cubic BaF2 (Fm-3m), at 5 GPa | PBEsol+D3(BJ) | atomic volume: 17.6 A^3/atom [experiment: BaF2 (Fm-3m) at ambient pressure: volume 19.86 Å³/atom (diffraction)]